In the lab, RuSiTa (orthorhombic TiFeSi type, Ima2) shows a Debye temperature of 296 K (ceramic, calorimetric, low-temperature specific heat).
Q: What does PET-OMat-S (machine-learned potential) give for RuSiTa (Pnma, No. 62)?
A: The shear modulus (Hill average) is 95.99 GPa, the Young's modulus (Hill average) is 252.3 GPa, the Poisson's ratio (Hill average) is 0.314, the longitudinal speed of sound in a polycrystal is 5.542 km/s, the transverse speed of sound in a polycrystal is 2.884 km/s and the elastic Debye temperature is 390.7 K.

Q: What does PET-MAD-S 1.6 (machine-learned potential) give for F8InNa5 (I-4, No. 82)?
A: The shear modulus (Hill average) is 22.48 GPa, the Young's modulus (Hill average) is 59.90 GPa, the energy relative to the R-3m structure is 5.72 meV/atom, the Poisson's ratio (Hill average) is 0.332, the longitudinal speed of sound in a polycrystal is 4.761 km/s and the transverse speed of sound in a polycrystal is 2.386 km/s.

Q: What does PET-OMat-S (machine-learned potential) give for LiLuNiPb (F-43m, No. 216)?
A: The shear modulus (Hill average) is 48.74 GPa, the Young's modulus (Hill average) is 120.9 GPa, the elastic constant C11 is 126.0 GPa, the elastic constant C12 is 53.63 GPa, the elastic constant C44 is 59.50 GPa and the Poisson's ratio (Hill average) is 0.241.

Q: What does MACE-MPA-0 (machine-learned potential) give for Hg2MgS6Zn3 (P1, No. 1)?
A: The shear modulus (Hill average) is 22.36 GPa, the Young's modulus (Hill average) is 59.76 GPa, the Poisson's ratio (Hill average) is 0.336, the longitudinal speed of sound in a polycrystal is 4.277 km/s, the transverse speed of sound in a polycrystal is 2.124 km/s and the elastic Debye temperature is 250.5 K.

Q: What does r²SCAN give for MoO6Sc2 (I-42m, No. 121)?
A: The shear modulus (Hill average) is 57.22 GPa, the Young's modulus (Hill average) is 153.2 GPa, the elastic constant C11 is 199.3 GPa, the elastic constant C12 is 152.0 GPa and the elastic constant C13 is 115.2 GPa.

Q: What does MACE-MPA-0 (machine-learned potential) give for CoGaV2 (Immm, No. 71) (remark: doubtful: it relaxed to a cell whose proportions differ from the given one's by over 8%)?
A: The shear modulus (Hill average) is 70.74 GPa, the Young's modulus (Hill average) is 186.6 GPa, the Poisson's ratio (Hill average) is 0.319, the longitudinal speed of sound in a polycrystal is 5.947 km/s, the transverse speed of sound in a polycrystal is 3.066 km/s and the elastic Debye temperature is 437.9 K.

Q: What does MACE-MPA-0 (machine-learned potential) give for Sc5Al3 (P4/mmm)?
A: The shear modulus (Hill average) is 40.04 GPa, the Young's modulus (Hill average) is 99.81 GPa, the elastic constant C11 is 105.9 GPa, the elastic constant C12 is 18.30 GPa, the elastic constant C13 is 65.06 GPa and the elastic constant C33 is 115.8 GPa.

Q: What does r²SCAN give for Hg6S5Te (P31m, No. 157)?
A: The shear modulus (Hill average) is 14.05 GPa, the Young's modulus (Hill average) is 38.77 GPa, the elastic constant C11 is 72.84 GPa, the elastic constant C12 is 46.36 GPa, the elastic constant C13 is 39.84 GPa and the elastic constant C33 is 87.06 GPa.

Q: What does GGA-PBEsol give for AlKTe2 (P4_2/m, No. 84)?
A: The shear modulus (Hill average) is 2.15 GPa, the Young's modulus (Hill average) is 5.77 GPa, the energy relative to the C2/c structure is 44.16 meV/atom, the Poisson's ratio (Hill average) is 0.345 and the longitudinal speed of sound in a polycrystal is 1.780 km/s.

Q: What does SevenNet-0+D3(BJ) (machine-learned potential) give for C4H7N3S2 (P2_1/c, No. 14) (remark: doubtful: it relaxed to a cell whose proportions differ from the given one's by over 8%)?
A: The shear modulus (Hill average) is 4.83 GPa, the Young's modulus (Hill average) is 12.86 GPa and the Poisson's ratio (Hill average) is 0.330.

Q: What does PET-MAD-S 1.6 (machine-learned potential) give for HfPd (P4/nmm, No. 129)?
A: The shear modulus (Hill average) is 42.28 GPa, the Young's modulus (Hill average) is 113.1 GPa, the elastic constant C11 is 139.1 GPa, the elastic constant C12 is 101.3 GPa, the elastic constant C13 is 101.6 GPa and the elastic constant C33 is 159.8 GPa.

Q: What does PET-OMat-S (machine-learned potential) give for Ga2In5PSb6 (R3m, No. 160)?
A: The shear modulus (Hill average) is 20.04 GPa, the Young's modulus (Hill average) is 51.46 GPa, the elastic constant C11 is 69.61 GPa, the elastic constant C12 is 27.07 GPa, the elastic constant C13 is 20.88 GPa and the elastic constant C33 is 81.06 GPa.

Task: estimate the PET-OMat-S (machine-learned potential) result for Be3HgS7Zn3 (R3m, No. 160).
Answer: shear modulus (Hill average) 36.36 GPa, Young's modulus (Hill average) 93.35 GPa, elastic constant C11 116.7 GPa, elastic constant C12 43.44 GPa, elastic constant C13 43.20 GPa and elastic constant C33 160.5 GPa

Q: What does SevenNet-l3i5 (machine-learned potential) give for Ba7Bi3S2 (I4/mmm, No. 139)?
A: The shear modulus (Hill average) is 11.65 GPa, the Young's modulus (Hill average) is 30.91 GPa, the elastic constant C11 is 61.71 GPa, the elastic constant C12 is 20.00 GPa, the elastic constant C13 is 14.87 GPa and the elastic constant C33 is 47.84 GPa.

Task: estimate the PET-OMAD-S (machine-learned potential) result for In3Ga4AlSb8 (Pm).
Answer: shear modulus (Hill average) 21.95 GPa, Young's modulus (Hill average) 56.59 GPa, Poisson's ratio (Hill average) 0.289, Vickers hardness (empirical estimate) 3.314 GPa, longitudinal speed of sound in a polycrystal 3.678 km/s and transverse speed of sound in a polycrystal 2.003 km/s

Q: What does PET-OMAD-S (machine-learned potential) give for TiTa2W4 (C2/m)?
A: The shear modulus (Hill average) is 71.81 GPa, the Young's modulus (Hill average) is 194.2 GPa, the Poisson's ratio (Hill average) is 0.352, the longitudinal speed of sound in a polycrystal is 4.333 km/s, the transverse speed of sound in a polycrystal is 2.072 km/s and the elastic Debye temperature is 273.9 K.